DFT results

Crystal, Space group, System, Theory, Result, experimental value
GeZr3C3Sn, "Amm2, orthorhombic", -, HISS, calculated band gap 0.0 eV, -
HfZrN2O, I4mm, -, r²SCAN, V/N 17 A^3/atom, -
RuS2, "P4_2/mnm, tetragonal", -, WC, V/N 17 A^3/atom, RuS2 (Pa-3): volume 14.72 Å³/atom (diffraction)
HgMn3STe3, "C2, monoclinic", -, GGA-PBEsol, magnetization M 0.0 Bohr magnetons per atom, -
TiWSi, "Pnma, orthorhombic", -, HISS, density of states N(E) averaged over approximately EF ± 0.4 eV 0.311 states/eV per atom, -
ordered Mg0.6Zn0.4O, "Immm, orthorhombic", under 4 GPa pressure, rigid-ion Morse (force field), V/N 9 A^3/atom, -
In2GaP3, "I-4m2, tetragonal", under 8 GPa pressure, r²SCAN, volumetric change -8.531 %, -
AgCuIn2S2Te2, "C2, monoclinic", -, MACE-MPA-0 (machine-learned potential), B0 45 GPa, -
Sr2Au, Pnnm, -1.2% biaxial strain in the (010) plane, HSE, V/N 42 A^3/atom, -
Fe2CrCSn, "P4/mmm, tetragonal", under uniaxial strain of +3% in the [001] direction, GGA-PBEsol, lowest q = 0 optical phonon frequency ν_opt (minus sign if imaginary) 89.56 1/cm, -
CdHgTe2, Pmc21, -, PET-OMat-S (machine-learned potential), V/N 37 A^3/atom, -
LiAl3As2Se2, "P-4m2, tetragonal", -, LC-ωPBE, calculated band gap 7.2 eV, -